Simulation summary

LaCo2B2 [I4/mmm], uniaxially strained by +2% along [001]
functional: PBEsol
remark: without LO-TO splitting
highest phonon wavenumber at q = 0 (without LO–TO splitting): 613 cm-1

A15 trimolybdenum silicide [Pm-3n]
functional: LDA
volume per atom: 14.1 Å³/atom
observed: volume 14.58 Å³/atom (diffraction)

TaN [P-62m], at 3 GPa
functional: r2SCAN
bulk resistivity at room temperature: 10.9 μΩ·cm
observed: TaN (ε, P-62m) at ambient pressure: resistivity 128 μΩ cm

TiInN2 [P4/mmm], 1/1 superlattice
functional: PBE
DOS near EF (about ±0.4 eV): 0.437 states/eV per atom

Au [Fm-3m]
functional: r2SCAN
bulk resistivity at room temperature: 2.9 μΩ·cm
observed: resistivity 2.2 μΩ cm (fcc, 293 K)

TiNb2CN2 [P-6m2]
functional: PBEsol
lowest ω_opt(Γ) (< 0 if imaginary): 140.9 cm-1
phonon resistivity ρph perpendicular to c at T = 300 K: 29.84 μΩ·cm
phonon-limited resistivity along the c axis at 300 K: 43.39 μΩ·cm
electron-phonon interaction constant lambda: 0.621
conduction-electron mean free path at 300 K: 3.292 nm

tungsten diboride [R-3m]
functional: PET-OMat-S (machine-learned potential)
volume per atom: 9.2 Å³/atom
observed: WB2 (P6/mmm): volume 8.03 Å³/atom (diffraction)

MgCuO2 [P-4m2]
functional: MACE-MPA-0 (machine-learned potential)
C44: 38.22 GPa
ν (Hill average): 0.366
longitudinal sound velocity vl (polycrystalline): 6.039 km/s
aggregate shear-wave velocity VS: 2.772 km/s
θD^el: 420.4 K

ordered Ga0.25Al0.75N [P-4m2], uniaxially strained by +3% along [001]
functional: PBEsol
volume per atom: 10.8 Å³/atom

TiTaW2 [P4/mmm]
functional: r2SCAN
bulk resistivity at room temperature: 13.9 μΩ·cm

wurtzite gallium mononitride
functional: AM05
volume per atom: 11.3 Å³/atom
observed: volume 11.52 Å³/atom (diffraction)

AlB2-type scandium diboride [P6/mmm], biaxially strained by -0.8% in the (10-10) plane
functional: PBEsol
volume per atom: 9.7 Å³/atom
observed: unstrained ScB2 (P6/mmm): volume 10.08 Å³/atom (diffraction)

InGaAl2N4 [I-4]
functional: PET-OMAD-S (machine-learned potential)
volume per atom: 11.8 Å³/atom

NbTaVC2 [R3m]
functional: PET-OMAD-S (machine-learned potential)
C44: 92.26 GPa
ν (Hill average): 0.292
longitudinal sound velocity vl (polycrystalline): 6.183 km/s
aggregate shear-wave velocity VS: 3.350 km/s
θD^el: 490.1 K

rutile tin(IV) oxide [P42/mnm], at 6 gigapascals
functional: vdW-DF-cx
mh* (harmonic average over directions): 1.443 m₀

ordered Ge0.375Si0.625 [P-4m2]
functional: PBEsol
volume per atom: 20.9 Å³/atom

HfNbN2 [P-6m2]
functional: r2SCAN
remark: without LO-TO splitting
highest phonon wavenumber at q = 0 (without LO–TO splitting): 642 cm-1

TiVB2 [P4/mmm]
functional: PBEsol
lowest ω_opt(Γ) (< 0 if imaginary): 240.2 cm-1
phonon resistivity ρph perpendicular to c at T = 300 K: 7.266 μΩ·cm
phonon-limited resistivity along the c axis at 300 K: 7.430 μΩ·cm
electron-phonon interaction constant lambda: 0.296
conduction-electron mean free path at 300 K: 12.38 nm

InGaNAs [R3m]
functional: PBEsol
DOS near EF (about ±0.2 eV): 0.302 states/eV per atom

rock salt strontium monoselenide, biaxially strained by +1.5% in the (001) plane
functional: PBEsol
volume per atom: 30.6 Å³/atom
observed: unstrained SrSe (Fm-3m): volume 30.23 Å³/atom (diffraction)

TiTaNb2 [P4mm]
functional: PBEsol
remark: without LO-TO splitting
highest phonon wavenumber at q = 0 (without LO–TO splitting): 232 cm-1

AuGa2 [Fm-3m]
functional: WC
volume per atom: 19.3 Å³/atom
observed: volume 18.57 Å³/atom (diffraction)

ScGaAlN3 [P3m1]
functional: GW (G₀W₀@PBEsol)
theoretical minimum direct band gap: 3.370 eV

Cd2ZnTe3 [I-4m2]
functional: PET-OMAD-S (machine-learned potential)
volume per atom: 32.1 Å³/atom